First-principles data

Task: estimate the r²SCAN result for the W-Cu compound W₆Cu₇ (space group R3̄m) (+1% strain applied along the [11̄00] axis).
Answer: a 4.827 Å, length of lattice vector c 25.83 Å, mass density 14.92 g/cc, mean nearest-neighbour (NN) spacing 2.480 Å, shortest bond length from W to its first coordination sphere 2.428 Å and maximum first-shell bond length around tungsten 3.055 Å

Q: What does HSE give for Cs2NaNF6 (space group Fm-3m)?
A: The a is 8.619 Å, the mass density is 4.324 g/cc, the mean nearest-neighbour (NN) spacing is 2.135 Å, the shortest bond length from Cs to its first coordination sphere is 3.066 Å and the maximum first-shell bond length around cesium is 3.066 Å.

Q: What does r2SCAN+rVV10 give for Ge₂O₅Sc₂ (space group P3̄m1)?
A: The a is 3.247 Å, the length of lattice vector c is 12.67 Å, the mass density is 4.524 g/cc and the mean nearest-neighbour (NN) spacing is 2.195 Å.

Task: estimate the r²SCAN result for Se₄Sn₅Te (space group Immm).
Answer: a 4.306 Å, b 6.110 Å, length of lattice vector c 21.51 Å, mass density 6.086 g/cc and mean nearest-neighbour (NN) spacing 3.015 Å

Task: estimate the GGA-PBEsol result for an atomically thin sheet of Ga₄S₂SeTe (uniaxial ε = -1.5% along the shortest lattice translation).
Answer: a 3.698 Å, b 6.481 Å, mean nearest-neighbour (NN) spacing 2.402 Å, vertical height h between the lowest and highest atoms 5.057 Å, shortest bond length from Te to its first coordination sphere 2.605 Å and maximum first-shell bond length around tellurium 2.628 Å

Q: What does r²SCAN give for Pd3Cu2In2 (space group R-3m) (-0.5% biaxial strain in the (0001) plane)?
A: The a is 4.451 Å, the length of lattice vector c is 19.19 Å, the mass density is 10.23 g/cc, the mean nearest-neighbour (NN) spacing is 2.605 Å, the shortest bond length from In to its first coordination sphere is 2.618 Å and the maximum first-shell bond length around indium is 3.310 Å.

Q: What does HSE06+D3 give for C6F4I2 (space group P21/c)?
A: The a is 8.140 Å, the b is 6.058 Å, the length of lattice vector c is 9.288 Å, the mass density is 2.970 g/cc, the mean nearest-neighbour (NN) spacing is 1.466 Å and the conventional-cell β is 101.1 degrees.
In experiments on C6F4I2 (P21/c), a = 6.219, b = 11.617, c = 5.788 Å (180 K, X-ray diffraction, on the paper's own axes).

Q: What does r²SCAN give for the vanadium manganese selenide VMn₃Se₆ (space group R3̄) (+1.6% (0001) biaxial strain)?
A: The a is 6.545 Å, the length of lattice vector c is 17.23 Å, the mass density is 5.372 g/cc, the mean nearest-neighbour (NN) spacing is 2.563 Å, the shortest bond length from Se to its first coordination sphere is 2.555 Å and the maximum first-shell bond length around selenium is 2.642 Å.